Computed values

crystal	symmetry	system	functional	remark	result	lab value
SrCa$_{2}$Ir	Cmcm	-	DFT (r2SCAN)	-	formation energy per atom -0.3 eV/atom	-
inverse trirutile Cr$_{2}$WO$_{6}$	-	temperature: 900	r²SCAN+U	without scattering by spins	lattice thermal conductivity along the most conductive direction at 900 K (BTE, r2SCAN+U) 7.90 W/(m·K); average κ$_{L}$ at 900 K without isotope scattering (r2SCAN+U, phonon BTE) 7.51 W/(m·K); lattice thermal conductivity along the a axis at 900 K from the Boltzmann transport equation with r2SCAN+U 7.26 W/(m·K); lattice thermal conductivity along the b axis at 900 K (BTE, r2SCAN+U) 7.26 W/(m·K); κ$_{L}$ along c at 900 K (r2SCAN+U, phonon BTE) 7.90 W/(m·K)	-
AgCrO$_{4}$	P$\bar{1}$	-	r²SCAN+U	without scattering by spins	lattice thermal conductivity along the a axis at room temperature from the Boltzmann transport equation with r2SCAN+U 2.09 W/(m·K); lattice thermal conductivity along the b axis at room temperature (BTE, r2SCAN+U) 2.08 W/(m·K); κ$_{L}$ along c at room temperature (r2SCAN+U, phonon BTE) 1.72 W/(m·K); lattice thermal conductivity along the most conductive direction at room temperature (BTE, r2SCAN+U) 3.62 W/(m·K); average κ$_{L}$ at room temperature without isotope scattering (r2SCAN+U, phonon BTE) 2.37 W/(m·K)	-
Ni$_{2}$V$_{2}$O$_{7}$(001) slab	P2$_{1}$/c	-	r²SCAN+U	-	specific surface energy 0.9 J/m2	-
Cs$_{2}$AgNbTe$_{4}$(012) slab	Fddd	-	r²SCAN+rVV10	-	specific surface energy 0.2 J/m2	-
ThRu$_{2}$P$_{2}$	Pnma	-	hybrid DFT (HSE06)	-	theoretical band gap 0.6 eV	-
BaW$_{2}$O$_{6}$	C2/m	temperature: 300	hybrid DFT (HSE06)	-	highest principal lattice thermal conductivity at room temperature from the Peierls–Boltzmann equation with the HSE06 hybrid functional 6.82 W/(m·K); isotropic average of κ$_{l}$ at room temperature in the absence of isotopic disorder (HSE06 Boltzmann transport calculation) 5.34 W/(m·K); relative contribution of four-phonon processes to the scattering of heat-carrying modes at room temperature, from the Boltzmann transport equation with HSE06 6.9 %; phonon mean free path at 50% cumulative lattice thermal conductivity at room temperature (BTE, HSE06) 18.4 nm; BTE-calculated a-axis lattice thermal conductivity κ$_{L}$ at room temperature at the HSE06 level 6.81 W/(m·K); lattice thermal conductivity along the b axis at room temperature from the Boltzmann transport equation with HSE06 6.24 W/(m·K)	-
FeVMoO$_{7}$	P$\bar{1}$	-	Boltzmann equation in r²SCAN+U	without scattering by spins	ratio of maximum to minimum directional lattice thermal conductivity at room temperature from the Boltzmann transport equation with r2SCAN+U 1.72; smallest principal value of the lattice thermal conductivity tensor at room temperature from the Boltzmann transport equation with r²SCAN+U 1.16 W/(m·K); orientation-averaged phonon thermal conductivity at room temperature from r²SCAN+U Boltzmann transport calculations 1.52 W/(m·K); mean phonon thermal conductivity κ$_{ph}$ at room temperature and 50 nm grain size calculated using r2SCAN with a Hubbard U correction 1.4 W/(m·K)	-
Cd4ZnS5	R3m	-	DFT (r2SCAN)	-	crystallographic density D$_{x}$ 4.64 g/cm³; decomposition energy (negative if stable) 24 meV/atom; crystal binding energy relative to isolated atoms 2.86 eV/atom	-
Th3Hg2C	Pmmn	-	DFT (r2SCAN)	-	theoretical band gap 0.0 eV	-
SrCo$_{2}$In$_{9}$(10$\bar{1}$1) slab	P6/mmm	no spin	DFT (r2SCAN)	-	specific surface energy 0.8 J/m2	-
Ni$_{7}$Si$_{3}$	C2/m	-	DFT (r2SCAN)	-	mean atomic volume 11 Å^3/atom	-
Sn2MoO6	P42/mnm	-	hybrid DFT (HSE06)	-	theoretical minimum vertical gap between the valence and conduction bands 1.91 eV; theoretical band gap including spin-orbit coupling 1.91 eV; crystallographic density D$_{x}$ 6.71 g/cm³	-
Ta2BC	R-3m	-	DFT (r2SCAN)	-	crystallographic density D$_{x}$ 13.80 g/cm³; decomposition energy (negative if stable) 93 meV/atom; crystal binding energy relative to isolated atoms 8.12 eV/atom; DOS at E$_{F}$ 0.30 per eV per atom	-
PuNi3-type ThFe$_{3}$	R$\bar{3}$m	-	DFT (r2SCAN)	-	formation energy per atom 0.1 eV/atom	-
ordered In$_{0.75}$Al$_{0.25}$P	P$\bar{4}$3m	-	DFT (r2SCAN)	-	electron-phonon coupling strength calculated with r2SCAN at a hole concentration of 0.1 per atom 0.30; logarithmic average frequency of the Eliashberg function α²F(ω) from r2SCAN with 0.1 doped holes per atom 16.3 meV; superconducting T$_{c}$ from an anisotropic r2SCAN calculation at a hole concentration of 0.1 per atom 0.0 K; r2SCAN T$_{c}$ for p-type doping of 0.1 holes per atom 0.0 K	-
GaCl$_{2}$	Pnna	-	r²SCANh	-	net magnetic moment μ 0.0 μB/atom	-
CoO$_{2}$	C2/m	-	HSE06, on the structure from r²SCAN+U	-	ε$_{∞}$ (HSE06) 9.19	-
YbBr$_{2}$	Pbcn	-	hybrid DFT (HSE06)	-	theoretical band gap 3.1 eV	-
Ta$_{4}$SiC$_{2}$	Cmcm	-	DFT (r2SCAN)	-	spin polarization of the current (negative for minority spin) 0.00 %; ω$_{p}$,min over all directions 2.90 eV; maximum plasma frequency over all directions 3.28 eV; ρλ product 22.5 10⁻¹⁶ Ω m²; resistivity × electron MFP, best axis 19.4 10⁻¹⁶ Ω m²; product of bulk resistivity and mean free path along the least favourable axis 25.4 10⁻¹⁶ Ω m²	-
La$_{11}$Ru$_{4}$Cd$_{9}$(120) slab	Cmmm	-	DFT (r2SCAN)	-	electron work function 2.9 eV	-
SrGaTaO$_{5}$(10$\bar{2}$) slab	C2/c	-	DFT (r2SCAN)	-	ionisation energy 6.9 eV	-
HfTe3	P21/m	-	G0W0 from r²SCAN	-	G0W0 electron lifetime at 2 eV 16.3 fs; G₀W₀ IMFP for 2 eV electrons 6.1 nm; G₀W₀ IMFP for 5 eV electrons 1.1 nm; inelastic lifetime τ of 2 eV holes in the G0W0 approximation 7.3 fs; G0W0 hole inelastic mean free path at 2 eV 2.7 nm	-
cubic NiP$_{2}$	Pa$\bar{3}$	-	DFT (r2SCAN)	-	rigidity modulus 119 GPa; E-modulus 285 GPa	-
ordered Mg$_{0.25}$Zn$_{0.75}$S	I$\bar{4}$2m	-	r²SCAN+rVV10	-	formation energy per atom -1.1 eV/atom	-
Zr3TlC	Pm-3m	no spin	DFT (r2SCAN)	-	bulk modulus B 140 GPa	-
Sc5CS4	I4/m	-	DFT (r2SCAN)	-	intraband plasma energy at the r2SCAN level 4.59 eV; 300 K resistivity of 8-nm-wide square nanowires calculated with the r²SCAN functional 32.0 μΩ·cm; electrical resistivity due to phonon scattering at 77 K, calculated with Ziman's formula and the r2SCAN functional 2.63 μΩ·cm; r2SCAN Drude scattering time τ at room temperature 9.5 fs; temperature coefficient of resistivity (TCR) due to electron-phonon scattering at room temperature, calculated with r2SCAN 0.398 % per K; r2SCAN electrical resistivity anisotropy ratio (max/min) 1.13	-
Ag$_{2}$InBS$_{4}$	I$\bar{4}$	-	DFT (r2SCAN)	-	max. principal κ$_{L}$ (300 K, BTE, r2SCAN) 0.71 W/(m·K)	-
Cu$_{2}$GaBS$_{4}$	I$\bar{4}$	-	hybrid DFT (HSE06)	-	highest principal lattice thermal conductivity at room temperature from the Peierls–Boltzmann equation with the HSE06 hybrid functional 6.15 W/(m·K)	-
wurtzite-stannite Cu$_{2}$CdGeS$_{4}$	-	-	hybrid DFT (HSE06)	-	theoretical minimum vertical gap between the valence and conduction bands 1.67 eV	band gap = 2.04 eV (powder, external quantum efficiency edge)
LaZnGeH	P3m1	-	DD-RSH-CAM with spin-orbit coupling	-	theoretical energy by which the lowest direct gap exceeds the band gap with the DD-RSH-CAM functional 0.71 eV	-
YMgGa	P$\bar{6}$2m	-	DFT (r2SCAN)	-	formation energy per atom -0.6 eV/atom	-